Simulation summary

We ran HSE06 on a neutral Ar interstitial in Li3As [P63/mmc] (24-atom cell) and found that its calculated widest gap near the Fermi level is 1.028 eV and its calculated gap between filled and empty levels is 1.028 eV.
We ran HSE12 on the point defect Ge_{C} in rhombohedral Y2CBr2 [No. 166] (1 of 7 replaced) and found that its calculated widest gap near the Fermi level is 1.500 eV and its calculated gap between filled and empty levels is 1.500 eV.
We ran BEEF-vdW on P substituting for O in Ba2ScSbO6 [Fm-3m] (1 in 24) and found that its calculated widest gap near the Fermi level is 1.941 eV and its calculated gap between filled and empty levels is 0.000 eV. When undoped Ba2ScSbO6 (Fm-3m) is measured, the band gap is 4.2 eV (powder, diffuse reflectance).
When the neutral point defect Y_{Sc} in monoclinic YScAl2N4 [No. 12] (32 atoms per supercell) is calculated with DSH, the calculated widest gap near the Fermi level is 2.170 eV and the calculated gap between filled and empty levels is 2.170 eV.
When the point defect Cd_{In} in tetragonal Ba3InSe4Cl [No. 140] (1 of 4 replaced) is calculated with HSE06, the calculated widest gap near the Fermi level is 3.299 eV and the calculated gap between filled and empty levels is 0.000 eV.
We ran r2SCAN on the point defect Sb_{Si} in chalcopyrite ZnSiP2 (1 of 8 replaced) and found that its calculated widest gap near the Fermi level is 1.114 eV and its calculated gap between filled and empty levels is 0.000 eV. As measured, undoped ZnSiP2 (chalcopyrite, I-42d) has a band gap of 2.05 eV (single crystal, 298 K, approximate value).
We ran DD-r2SCANH on hexagonal ZnIn2S4 [P-3m1] and found that its calculated widest gap near the Fermi level is 1.471 eV and its calculated gap between filled and empty levels is 1.471 eV. Measurements on ZnIn2S4 (phase not stated) find a band gap of 2.6 eV (single crystal, photoelectric measurements).
We ran LDA+U on Nb substituting for V in MgV2O6 [C2/m] (1 in 12) (remark: doubtful: a label or description may not fit the structure that was computed) and found that its calculated widest gap near the Fermi level is 2.662 eV and its calculated gap between filled and empty levels is 2.662 eV.
When the point defect Cr_{In} (site 1 of 2) in c-In2O3 (1 of 16 replaced) is calculated with r2SCAN, the calculated widest gap near the Fermi level is 0.860 eV and the calculated gap between filled and empty levels is 0.837 eV. Experimentally, undoped In2O3 (Ia-3) has a band gap of 2.7 eV (300 K, indirect).
We ran B3LYP+SOC on tetragonal Ca4BiTe2Br [No. 139] and found that its calculated widest gap near the Fermi level is 2.118 eV and its calculated gap between filled and empty levels is 2.118 eV.
When monoclinic Pb7S3SeTe3 [No. 8] is calculated with DD-RSH-CAM, the calculated widest gap near the Fermi level is 0.535 eV and the calculated gap between filled and empty levels is 0.535 eV.
When the point defect Br_{S} (2-fold site) in monoclinic RbFeS2 [No. 12] (1 of 20 replaced) is calculated with r2SCAN (remark: doubtful: the cell isn't fully relaxed), the calculated widest gap near the Fermi level is 0.812 eV and the calculated gap between filled and empty levels is 0.507 eV.
When monoclinic CaCoF5 [No. 15] is calculated with M05-2X (remark: not the ground state), the calculated widest gap near the Fermi level is 9.283 eV, the calculated gap between filled and empty levels is 9.283 eV and the largest spin moment on one atom is 3.484 μB.
We ran HSE06 on a neutral Cd vacancy (next to 6 Te) in Pb2CdSeTe2 [C2/m] (36-atom cell) (remark: doubtful: the cells may differ in a second way, such as a distortion that only some of them made, so their differences needn't come from the stated change) and found that its calculated widest gap near the Fermi level is 0.639 eV.
We ran DD-RSH-CAM on rhombohedral LiLa2FeO6 [No. 148] (remark: not the ground state) and found that its calculated widest gap near the Fermi level is 1.747 eV, its calculated gap between filled and empty levels is 1.747 eV and its largest spin moment on one atom is 3.486 μB.
When the neutral point defect V_{O} in β-PtO2 [No. 58] (24 atoms per supercell) is calculated with HSEsol, the calculated widest gap near the Fermi level is 1.212 eV and the calculated gap between filled and empty levels is 1.212 eV. Measurements on PtO2 (P-3m1) find a band gap of 1.8 eV (nanostructure, quoted from Jin et al.).